Simulation summary

Q: What does BLYP give for Ba(IO3)2·H2O (space group C2/c)?
A: The cell parameter a is 14.092 Å, the b-axis length is 8.432 Å, the cell length c is 9.199 Å and the lattice parameter β is 131.78 deg.
When it is measured, b = 7.981 Å (single crystal, 295 K, single-crystal X-ray diffraction, on the paper's own axes).

Q: What does r2SCAN give for NaYTe4O10 (space group P42/nbc)?
A: The cell parameter a is 8.988 Å and the cell length c is 13.376 Å.
Experiment gives NaYTe4O10 (P42/nbc) a = 8.934, c = 13.485 Å (298 K, diffraction).

Q: What does PBE0 give for Ba2V2Te2O11 (space group P21/m)?
A: The cell parameter a is 7.586 Å, the b-axis length is 7.695 Å, the cell length c is 9.667 Å and the lattice parameter β is 94.07 deg.

Task: estimate the HSE06 result for KF (space group Fm-3m).
Answer: cell parameter a 5.368 Å
As measured, it has a = 5.33 Å.

Task: estimate the vdW-DF2 result for Bi4GeTe7 (space group P-3m1).
Answer: cell parameter a 4.589 Å and cell length c 25.420 Å
In the lab, it shows a = 4.36, c = 23.92 Å (powder XRD).

Task: estimate the PBE0 result for defect chalcopyrite mercury gallium selenide.
Answer: cell parameter a 5.807 Å and cell length c 10.890 Å
Experimentally, HgGa2Se4 (I-4) has a = 5.715, c = 10.78 Å (defect chalcopyrite, 298 K).

Task: estimate the LAK result for LiF (space group Fm-3m).
Answer: cell parameter a 3.995 Å
When it is measured, a = 4.02 Å.

Task: estimate the rev-vdW-DF2 result for Ba4Au3Ge20 (space group Pm-3n).
Answer: cell parameter a 10.886 Å
In the lab, it shows a = 10.797 Å (clathrate type I, 298 K).